## MgGaAlSe4 [I-4], at 1 GPa
DFT-r2SCAN results
remark: without LO-TO splitting
top optical phonon: 372 cm-1

## Sc2GaAlO6 [P-6m2], +1.5% biaxial strain in the (10-10) plane, other dimensions held
MACE-MPA-0 (machine-learned potential) results
energy relative to the unstrained cell: 5.845 meV/atom
mean in-plane stress, positive in tension: 5.510 GPa

## SnCuO$_2$ [P4mm]
RPBE results
remark: doubtful: it includes the strain energy of another functional's geometry
energy of formation: -0.72 eV/atom

## double perovskite TiLa$_2$MgO$_6$
DFT-HSE06 results
calculated band gap: 4.88 eV

## Cd$_2$HgTe$_3$ [P3m1]
PET-OMat-S (machine-learned potential) results
volume: 36.6 Å³/atom

## HgCd$_2$F$_6$ [C2/c]
GLLB-SC results
remark: doubtful
hole mass (harmonic mean over directions): 4.789 m_e

## AlIn$_2$As$_3$ [I-4m2], -3.6% biaxial strain in the (110) plane
DFT-PBE results
lattice constant a: 4.263 Å
lattice constant c: 17.46 Å
density: 5.051 g/cm³
mean distance to the nearest neighbour: 2.557 Å
shortest distance from In to its first shell of neighbours: 2.625 Å
longest distance from In to its first shell of neighbours: 2.635 Å

## MoBiCrSb$_3$ [Pm], +2.4% uniaxial strain along [100]
MACE-MPA-0 (machine-learned potential) results
energy relative to the unstrained cell: 3.318 meV/atom
uniaxial stress, positive in tension: 1.864 GPa

## Ga$_2$Te$_5$ [I4/m]
DFT-PBEsol results
remark: doubtful
mean electronic relative permittivity: 17.33
long-wavelength refractive index (mean over directions): 4.163

## BiTaCs$_2$S$_6$ [Fm-3m], on the lattice of Cs2TaNbS6
DFT-PBE results
density of states within about 0.2 eV of the Fermi level: 0.770 states/eV per atom

## Pb$_2$Mn$_2$Ca [I4/mmm], spins ferromagnetic
DFT-PBE results
volume: 25.5 Å³/atom

## ZrHfSe$_4$, sheet, +1% biaxial strain in its plane
HSE06@PBE results
calculated smallest direct gap: 1.531 eV

## NiPtZrSi$_2$ [I-4m2]
DFT-PBE results
calculated band gap: 0.00 eV

## VWTe4, sheet
WC results
net moment: 0.12 μB/atom

## Zn$_2$Cd$_5$S$_7$ [R3m]
DFT-PBEsol results
calculated smallest direct gap: 1.099 eV

## Ga$_4$InAlP$_4$As$_2$ [Cm], +2% biaxial strain in the (100) plane
DFT-PBEsol results
volume: 22.4 Å³/atom

## α-MgSO$_4$
DFT-PBEsol results
lowest optical phonon at the zone centre (negative if imaginary): 148.0 cm⁻¹
mean electronic relative permittivity: 2.606
long-wavelength refractive index (mean over directions): 1.614
observed: refractive index 1.56 (orthorhombic, at 589 nm, single value)

## LaVMo2 [P2/m]
PET-OMat-S (machine-learned potential) results
volume: 20.1 Å³/atom

## CuNaO [I4/mmm]
DFT-PBE results
lattice constant a: 8.903 Å
lattice constant c: 4.746 Å
density: 3.621 g/cm³
mean distance to the nearest neighbour: 2.031 Å
shortest distance from O to its first shell of neighbours: 1.851 Å
longest distance from O to its first shell of neighbours: 1.851 Å
observed: a = 8.861, c = 4.666 Å (diffraction)

## Cd$_2$MgSe$_3$ [P2$_1$]
DFT-PBEsol results
remark: doubtful: it relaxed to a cell whose proportions differ from the given one's by over 8%
mean electron mass: 0.11 m_e

## GaYN$_2$ [P3m1]
MACE-MPA-0 (machine-learned potential) results
elastic constant C44: 41.46 GPa
Poisson's ratio (Hill average): 0.337
longitudinal speed of sound in a polycrystal: 5.324 km/s
transverse speed of sound in a polycrystal: 2.643 km/s
elastic Debye temperature: 355.4 K

## Ag$_6$Cl$_5$I [Cmmm]
DFT-PBEsol results
density: 6.151 g/cm³
mean distance to the nearest neighbour: 2.682 Å
lattice constant a: 5.598 Å
lattice constant b: 16.44 Å
lattice constant c: 5.581 Å
mean distance from the Ag site to its 6 nearest neighbours: 2.777 Å

## In2AlAs2Sb [Imm2], +2.4% biaxial strain in the (010) plane, other dimensions held
PET-OMat-S (machine-learned potential) results
energy relative to the unstrained cell: 11.85 meV/atom
mean in-plane stress, positive in tension: 2.521 GPa

## Re$_2$W$_2$SSe$_7$ [P3m1]
rev-vdW-DF2 results
remark: doubtful
density of states within about 0.4 eV of the Fermi level: 0.440 states/eV per atom

## Mn$_2$B [I4/mcm]
SevenNet-l3i5 (machine-learned potential) results
volume: 8.8 Å³/atom
observed: volume 9.29 Å³/atom (diffraction)

## ZnCdF$_4$ [Cmmm], -3% uniaxial strain along [100]
PET-OMAD-S+D3(BJ) (machine-learned potential) results
energy relative to the unstrained cell: 4.015 meV/atom
uniaxial stress, positive in tension: -3.210 GPa

## Nb [Im-3m]
DFT-r2SCAN results
bulk modulus: 174 GPa
observed: bulk modulus 171.8 GPa (single crystal, from measured elastic constants)

## tetragonal ZrO$_2$, +3% uniaxial strain along [001], other dimensions held
RPBE results
calculated smallest direct gap: 4.241 eV
observed: ZrO2 (tetragonal, P42/nmc): smallest direct gap 5.87 eV (film, nanostructure, 5 nm layers in Al2O3 nanolaminate, Al2O3 absorption subtracted, optical transmission and reflection)

## Si$_2$CGe [P-4m2], +2% uniaxial strain along [110]
DFT-r2SCAN results
remark: doubtful
density of states within about 0.2 eV of the Fermi level: 0.024 states/eV per atom

## GeSnCl$_4$, sheet, on the lattice of CdSnCl4
HSE03 results
calculated band gap: 3.08 eV

## CoNb$_4$Si [P4/mcc]
DFT (LDA) results
density of states within about 0.4 eV of the Fermi level: 0.942 states/eV per atom

## GaIn$_3$Te$_4$ [I422], -2.4% uniaxial strain along [001]
optB88-vdW results
energy relative to the unstrained cell: 2.953 meV/atom
uniaxial stress, positive in tension: -1.193 GPa